Computed values

ZnCr2Se4 (space group Fd-3m)
functional: r²SCAN+rVV10
spin magnetic moment μS on the chromium atom: 2.90 μB
lab value: ordered moment 3.04 μB (for Cr, 1.5 K, powder neutron diffraction)

CuSCN (space group Pbca)
functional: HSEsol
calculated band-gap energy: 3.7 eV
lab value: CuSCN (phase not stated): band gap 3.4 eV (p-type)

wolframite-type magnesium tungstate
functional: PBE
volume: 11 Å3/atom
lab value: volume 11.00 Å³/atom (diffraction)

Pd (palladium)
functional: r²SCAN+D3
volume: 15 Å3/atom
lab value: volume 14.71 Å³/atom (diffraction)

monazite-type strontium chromate
functional: r2SCAN
volume: 14 Å3/atom
lab value: volume 14.26 Å³/atom (diffraction)

rock-salt samarium monosulfide (space group Fm-3m, no. 225), 4f electrons in the valence
functional: r²SCAN0
ΔHf: -2.5 eV/atom
lab value: formation enthalpy -103.2 kcal/mol (298 K)

senarmontite (antimony(III) oxide)
functional: SCAN
calculated band-gap energy: 3.6 eV
lab value: optical gap 4.0 eV (roughly, for indirect transitions, at an unstated temperature, by optical measurements)

cubic lead(II) fluoride
functional: r2SCAN
volume: 17 Å3/atom
lab value: volume 17.38 Å³/atom (diffraction)

CeS (cerium monosulfide) (space group Fm-3m, no. 225)
functional: MACE-MPA-0 (a learned potential that was trained on PBE), at its own relaxed structure and not DFT's
ΔHf: -2.0 eV/atom
lab value: formation enthalpy -459.4 kJ/mol, or -2.381 eV/atom (298 K)

TeCl4 (space group C2/c)
functional: PBEsol
volume: 33 Å3/atom
lab value: volume 30.23 Å³/atom (diffraction)

ZnAl2O4 spinel (space group Fd-3m)
functional: revPBE
lattice parameter along the a axis: 8.224 Å
lab value: a = 8.1 Å (H1_1 (spinel type), diffraction)

CePO4 (cerium(III) phosphate) (space group P21/c, no. 14)
functional: HSE06
spin magnetic moment μS on the cerium atom: 0.95 μB

beta-gallium(II) sulfide (space group P63/mmc, no. 194)
functional: r²SCAN+D3
lattice parameter along the a axis: 3.578 Å
cell parameter along the c axis: 15.553 Å
lab value: a = 3.586 Å (GaS type)

K3Nb2AsSe11 (space group Cc, no. 9)
functional: HSE06+D3
calculated band-gap energy: 1.9 eV

CsTmZnTe3 (space group Cmcm, no. 63)
functional: r²SCAN+rVV10
remark: 4f levels left out
calculated band-gap energy: 1.7 eV

YbCl2 (ytterbium(II) chloride) (space group Pbca, no. 61)
functional: optB86b-vdW
ΔHf: -2.5 eV/atom
lab value: formation enthalpy -184.5 kcal/mol (298 K, solution calorimetry)

Ta (space group Im-3m)
functional: BLYP
elastic constant C33: 242 GPa
elastic constant C44: 54.4 GPa
elastic constant C66: 54.4 GPa
lab value: C44 82.49 GPa (bcc, single crystal, 300 K, adiabatic)

L12 ScPt3
functional: HSE06
magnetization M: 0.0 μB/atom

A15 Mo3Al (space group Pm-3n, no. 223)
functional: revPBE+D3
ΔHf: -0.3 eV/atom

monazite-(Nd) (neodymium phosphate)
functional: AM05
polycrystalline shear modulus G: 58.0 GPa
isotropic Young's modulus: 149 GPa
isotropic Poisson's ratio: 0.287
elastic constant C11: 255 GPa
elastic constant C12: 70.4 GPa
elastic constant C13: 75.7 GPa
lab value: shear modulus 63 GPa (polycrystal), Young's modulus 164 GPa (polycrystal)

Zr2Ag (space group I4/mmm, no. 139)
functional: revPBE
ΔHf: -0.1 eV/atom

B1 strontium selenide
functional: PBE
polycrystalline shear modulus G: 27.2 GPa
isotropic Young's modulus: 66.8 GPa
isotropic Poisson's ratio: 0.230
elastic constant C11: 93.1 GPa
elastic constant C12: 15.3 GPa
elastic constant C13: 15.3 GPa

NaV2O4 (space group C2/c)
functional: PBE0
spin magnetic moment μS on the vanadium atom: 1.15 μB

Ba3Bi2TeO9 (space group P-3c1, no. 165)
functional: HSEsol
calculated band-gap energy: 3.0 eV

LaTi2Al20 (space group Fd-3m, no. 227)
functional: HSEsol
ΔHf: -0.3 eV/atom

rock-salt ytterbium monosulfide
functional: PBEsol
volume: 20 Å3/atom
lab value: volume 22.87 Å³/atom (diffraction)

iseite (Mn2Mo3O8)
functional: MS2
ΔHf: -1.9 eV/atom

C14 zirconium dialuminide (space group P63/mmc, no. 194)
functional: BEEF-vdW, with its ensemble's spread
ΔHf: -0.6 eV/atom
lab value: formation enthalpy -168.9 kJ/mol (C14 Laves, MgZn2 type (hP12), 298 K, solution calorimetry in liquid Al)

LuNi2B2C (space group I4/mmm)
functional: MS2
magnetization M: 0.0 μB/atom

A15 Mo3Ga (space group Pm-3n, no. 223)
functional: B3LYP
lattice parameter along the a axis: 4.976 Å
lab value: a = 4.943 Å (β-W type)

D019 yttrium trialuminide
functional: B3LYP
volume: 20 Å3/atom

orthorhombic lanthanum gallate
functional: RPBE
ΔHf: -2.5 eV/atom